Simulation summary

Bi2FeAlO6 (bismuth iron aluminum oxide) (R3) (under uniaxial strain of -1.2% in the [1-100] direction) was studied in GGA-PBE (remark: not the ground state), where its magnetization M equals 0.50 Bohr magnetons per atom.
rhombohedral NbNaO3 (R3c) (under uniaxial strain of -1.5% in the [0001] direction) was studied in GGA-PBE, where its mean transverse normal strain equals 0.336 %.
rutile SnO2 (P42/mnm) was studied in SCAN, where its formation energy from the elements equals -1.93 eV per atom. Experimentally, SnO2 (P42/mnm) has a formation enthalpy of -581 kJ/mol (cassiterite, 298 K).
Within PBE+U, LiVW2O9 (P-3m1) is found to have a maximum local spin moment of 0.000 μ_B.
WMoN2 (tungsten molybdenum nitride) (Pmm2) was studied in GGA-PBE (remark: without LO-TO splitting), where its ω_max(Γ) equals 569 cm⁻¹.
ZnSnGe2O7 (C2) was studied in GW (G0W0@PBE), where its calculated band-gap energy equals 4.21 eV.
Within DFT-LDA, Al2Zr2O7 (aluminum zirconium oxide) (C2/m) (4 GPa) is found to have an electron effective mass m* of 1.34 m₀.
SnGe3Si2N8 (Pm) was studied in PBE+D3(BJ), where its atomic volume equals 12.3 Å³ per atom.
Within GGA-PBE, Ta2MoSi6 (tantalum molybdenum silicide) (C222) is found to have a ρ of 8.077 g/cc, a ⟨d_NN⟩ of 2.564 Å, a unit-cell edge length a of 4.731 Å, a b of 8.292 Å, a cell parameter along the c axis of 6.565 Å and a ⟨d_NN⟩ (Mo site, 10-fold coordination) of 2.678 Å.
Within DFT-LDA, brizziite (NaSbO3) ((0001) plane strained biaxially by +1%) is found to have a mean high-frequency relative permittivity of 3.427, a static refractive index n(0) averaged over directions of 1.851 and an extraordinary minus ordinary refractive index of -0.246. Measurements on unstrained NaSbO3 (R-3) find a refractive index of 1.75 (powder, commercial grade, about 95% pure) and a size of the birefringence of 0.21 (at 589 nm, optically negative, rotary compensator).
rocksalt CsBr (Fm-3m) was studied in revPBE, where its atomic volume equals 50.4 Å³ per atom.
ZrRbCsBr3I3 (C2) was studied in GGA-PBE, where its calculated direct band gap equals 1.896 eV.
Within DFT-LDA, InGa5Al2S8 (indium gallium aluminum sulfide) (P3m1) is found to have an atomic volume of 21.1 Å³ per atom.
D022 TaAl3 (I4/mmm) was studied in r²SCAN (remark: without LO-TO splitting), where its ω_max(Γ) equals 369 cm⁻¹.
TaNbO4 (tantalum niobium oxide) (Cmmm) was studied in GGA-PBEsol, where its electronic DOS in a window of about ±0.2 eV centered on the Fermi energy equals 0.503 states/eV per atom.
Within GGA-PBE, SnSiO4 (P21) is found to have a ⟨d_NN⟩ (Sn site, 4-fold coordination) of 1.975 Å.